How well do first-principles methods describe Li2AgBi (F-43m)?

Lattice constant a. Calculations give 6.792 Å with r2SCAN. In the lab it is 6.736 Å (diffraction).

Volume. Calculations give 19.26 Å³/atom with r2SCAN+rVV10, 19.58 Å³/atom with r2SCAN, 19.47 Å³/atom with AM05, 20.07 Å³/atom with PET-OMat-S (machine-learned potential), 19.64 Å³/atom with r2SCAN+SOC, 19.88 Å³/atom with MACE-MPA-0 (machine-learned potential), 19.96 Å³/atom with PBE, 18.98 Å³/atom with PET-OMAD-S (machine-learned potential), 19.58 Å³/atom with HSE06 and 19 Å³/atom with PBEsol. Experiment gives 19.10 Å³/atom (diffraction).